DFT results

With PET-MAD-S 1.6 (machine-learned potential), we obtain for GeN8Si5 [Pm, monoclinic] (-1.2% strain applied along the [010] axis) an atomic volume of 10.6 Å³ per atom.

With r2SCAN+D3(BJ), we obtain for w-aluminum nitride (ε_biax = +1.5% in the (0001) plane) an atomic volume of 10.5 Å³ per atom. In experiments on unstrained AlN (P63mc), the volume is 10.43 Å³/atom (diffraction).

With PBE+D3(BJ), we obtain for Al2GaNP2 [Imm2, orthorhombic] a direction-averaged hole mass m_h (harmonic mean) of 0.324 mₑ.

With DFT (PBE), we obtain for Fe5Ni5Y2 [Amm2, orthorhombic] (ε_biax = +2% in the (001) plane) an a-axis lattice constant of 8.191 angstrom, a unit-cell parameter b of 4.950 angstrom, a cell length c of 8.576 angstrom, a density of 7.168 g/cm3, a mean nearest-neighbour distance of 2.528 angstrom and a shortest Y–neighbor distance in the first coordination shell of 2.787 angstrom.

With DFT (PBEsol), we obtain for TiTa8AlC6 [P-6m2] an a-axis lattice constant of 3.103 angstrom, a cell length c of 24.51 angstrom, a density of 12.95 g/cm3, a mean nearest-neighbour distance of 2.274 angstrom, a shortest C–neighbor distance in the first coordination shell of 2.156 angstrom and a longest C bond length in the first coordination shell of 2.231 angstrom.

With PW91, we obtain for HgZnSiTe4 [I-4] an atomic volume of 33.2 Å³ per atom.

Calculations on BrCl2CsPb perovskite [P4/mmm, tetragonal] (ε_biax = -3% in the (100) plane) with GLLB-SC yield a direction-averaged hole mass m_h (harmonic mean) of 0.187 mₑ.

With PET-OMAD-S+D3(BJ) (machine-learned potential), we obtain for zinc-blende CuCl [F-43m] (+4.5% uniaxial strain along [110], other dimensions held) (remark: without LO-TO splitting) a highest Γ-point phonon frequency of 175 1/cm. Experiment gives unstrained CuCl (F-43m) a highest zone-centre phonon of 173 cm⁻¹ (single crystal, 80 K, Raman).